Computed values

| formula | space group | case | method | remark | result |
|---|---|---|---|---|---|
| tetragonal InAuPt4P(112) | #123 | - | r2SCAN meta-GGA | - | surface energy per unit area 1.09 J m-2 |
| F on Si(111) | - | - | DFT (PBEsol) | counted from the hydrogen-terminated face | Δ(surface stress) -0.386 N/m |
| niobium-doped MoSe2 with a dopant concentration of 10^20.55 cm⁻³, grown at 900 °C and anion share 0.7 | - | - | r2SCAN | an upper limit | common logarithm of the compensating charge per cubic centimetre 12 |
| triclinic YLi3K2O4 | #2 | - | r2SCAN+rVV10 | - | mass density 3.20 g/cm^3; energy above the convex hull of competing phases 48 meV per atom; cohesive energy per atom 4.51 eV per atom |
| monoclinic TiIn4Ge3O14 | #11 | - | HSE06 hybrid DFT | - | calculated band-gap energy 3.26 eV |
| orthorhombic SnGaIr | #64 | - | r2SCAN meta-GGA | - | formation energy -0.23 eV per atom |
| NiAs-type NbS | #194 | - | DFT (PBE) | - | net magnetic moment μ 0.00 μB per atom |
| orthorhombic Cu5La | #63 | pH: 7 | a Pourbaix diagram (r2SCAN, with tabulated energies of ions and oxides) | - | Pourbaix decomposition energy at pH 7 and 0 V 0.94 eV per atom; dissolved plus gaseous atom fraction on an O- and H-free basis (pH = 7, E = 0 V) 17 %; volume ratio of oxygen-containing solid products to the parent phase at pH 7 and 0 V 0.0 |